Simulation summary

GaIn2NAs2 (#156) was studied in rev-vdW-DF2, where its volume equals 22.4 Å³ per atom.
Within SevenNet-l3i5 (machine-learned potential), In2ScRbCl6 (#146) is found to have a volume of 34.9 Å³ per atom.
AlGaP2 (#26) was studied in GGA-PBEsol, where its volume equals 20.3 Å³ per atom.
Within MACE-MPA-0 (machine-learned potential), Pd2CuZn5 (I4/mmm) is found to have a volume of 14.0 Å³ per atom.
BiSrAsO6 (#149) (+1.2% (0001) biaxial strain) was studied in BLYP, where its volume equals 15.6 Å³ per atom.
B2 RuAl (Pm-3m) (+1.5% biaxial strain in the (110) plane) was studied in LDA, where its volume equals 13.2 Å³ per atom. As measured, unstrained RuAl (Pm-3m) has a volume of 13.39 Å³/atom (diffraction).
MoWNbTa (#99) was studied in HSE06, where its volume equals 16.6 Å³ per atom.
Within GGA-PBEsol, La2Y2PSbBi2 (#10) is found to have a volume of 30.1 Å³ per atom.
Within HSE06, Sc2HfCu (P4/mmm) is found to have a volume of 20.6 Å³ per atom.
GaIn2P2Sb (#119) (under an applied pressure of 2 GPa) was studied in PET-OMat-S (machine-learned potential), where its volume equals 26.5 Å³ per atom.
CuAg2SbTe4 (#121) (uniaxial strain ∥ [100]: -1%) was studied in GGA-PBEsol, where its volume equals 30.2 Å³ per atom.
CuMnAu4 (#10) was studied in BEEF-vdW, where its volume equals 17.1 Å³ per atom.